{"formula": "C15 Rh₂La", "sg": "No. 227", "xc": "optB86b-vdW", "net magnetization [μB/atom]": 0.00}
{"formula": "H₄B₂O₄", "sg": "No. 14", "xc": "PBE", "remark": "it relaxed far from the starting structure", "unit-cell parameter a [angstrom]": 9.034, "cell length b [angstrom]": 7.668, "unit-cell parameter c [angstrom]": 8.403, "lattice parameter β [degrees]": 127.96}
{"formula": "Li(H2SeO3)(HSeO3)", "sg": "Pc", "xc": "optB86b-vdW", "calculated bandgap [eV]": 4.23, "expt.": "optical gap 4.9 eV (single crystal, 293 K, optical absorption edge)"}
{"formula": "bcc Ba", "xc": "optB86b-vdW", "C33 [GPa]": 12.9, "C44 [GPa]": 11.1, "C66 [GPa]": 11.1, "expt.": "C44 9.5 GPa (single crystal)"}
{"formula": "Sn₃MgCs₂Se₈", "sg": "No. 19", "xc": "r2SCANh", "E_form [eV per atom]": -0.92}
{"formula": "hexagonal WC", "sg": "P-6m2", "xc": "r2SCAN+D4", "unit-cell parameter a [angstrom]": 2.907, "unit-cell parameter c [angstrom]": 2.831, "expt.": "a = 2.903, c = 2.833 Å (hexagonal)"}
{"formula": "Cu", "xc": "HSEsol", "unit-cell parameter a [angstrom]": 3.581, "expt.": "a = 3.615 Å (polycrystal, electropolished, commercial-purity copper M1, X-ray diffraction)"}
{"formula": "1T-ZrS₂", "xc": "revPBE+D3", "atomic volume [Å^3/atom]": 21.0}
{"formula": "IrHo", "sg": "No. 221", "xc": "LDA", "unit-cell parameter a [angstrom]": 3.330, "expt.": "a = 3.383 Å (CsCl type)"}
{"formula": "Cs2HgSn3Se8", "sg": "P212121", "xc": "revPBE+D3", "atomic volume [Å^3/atom]": 32.7, "expt.": "volume 33.20 Å³/atom (293 K, diffraction)"}
{"formula": "Na2CdGe2Se6", "sg": "Cc", "xc": "PBEsol", "E_form [eV per atom]": -0.57}
{"formula": "fluorite-type SrCl₂", "xc": "r2SCAN+rVV10", "high-frequency dielectric constant ε∞": 2.81, "expt.": "electronic permittivity 2.72 (fluorite, low temperature)"}
{"formula": "Ba(IO₃)₂·H₂O", "sg": "No. 15", "xc": "LAK", "unit-cell parameter a [angstrom]": 13.243, "cell length b [angstrom]": 8.081, "unit-cell parameter c [angstrom]": 9.003, "lattice parameter β [degrees]": 130.68, "expt.": "b = 7.981 Å (single crystal, 295 K, single-crystal X-ray diffraction, on the paper's own axes)"}
{"formula": "Cu₂Mg", "sg": "No. 227", "xc": "BEEF-vdW, with its ensemble's spread", "E_form [eV per atom]": -0.14, "expt.": "formation enthalpy -33.55 kJ/mol (298 K)"}
{"formula": "B32 InLi", "xc": "SCAN", "bulk modulus K [GPa]": 37, "expt.": "bulk modulus 39 GPa (NaTl type)"}
{"formula": "gillespite I (FeBaSi₄O₁₀)", "xc": "AM05", "C33 [GPa]": 92.7, "C44 [GPa]": 16.9, "C66 [GPa]": 41.7}
{"formula": "Zr₅Ge₃", "sg": "No. 193", "xc": "HSEsol", "unit-cell parameter a [angstrom]": 8.009, "unit-cell parameter c [angstrom]": 5.535, "expt.": "a = 7.993, c = 5.597 Å (Mn5Si3 type)"}
{"formula": "Ag₂KPS₄", "sg": "No. 121", "xc": "r2SCANh", "atomic volume [Å^3/atom]": 22.7, "expt.": "volume 22.56 Å³/atom (diffraction)"}
{"formula": "PbSiO3", "sg": "P2/c", "xc": "HSE06+D3", "E_form [eV per atom]": -2.26, "expt.": "formation enthalpy -273.83 kcal/mol (alamosite)"}
{"formula": "NbRh3", "sg": "Pm-3m", "xc": "revPBE+D3", "E_form [eV per atom]": -0.56}
{"formula": "KB₆", "sg": "No. 221", "xc": "AM05", "unit-cell parameter a [angstrom]": 4.204, "expt.": "a = 4.232 Å (CaB6 type, 300 K, X-ray diffraction)"}
{"formula": "hexagonal perovskite MgBa₃Sb₂O₉", "xc": "HSE06+D3", "εs": 16.4, "expt.": "static permittivity 21.5 (ceramic, at 5.1 GHz)"}
{"formula": "beta-Ga₂O₃", "case": "r2SCAN-optimized structure", "xc": "r2SCANh", "calculated min. direct gap [eV]": 3.97, "expt.": "smallest direct gap 4.9 eV (β, ARPES)"}
{"formula": "defect chalcopyrite Ga₂HgSe₄", "case": "at the r2SCAN+rVV10 geometry", "xc": "HSE06", "calculated bandgap [eV]": 1.87, "expt.": "band gap 1.95 eV (300 K, unpolarized, optical absorption)"}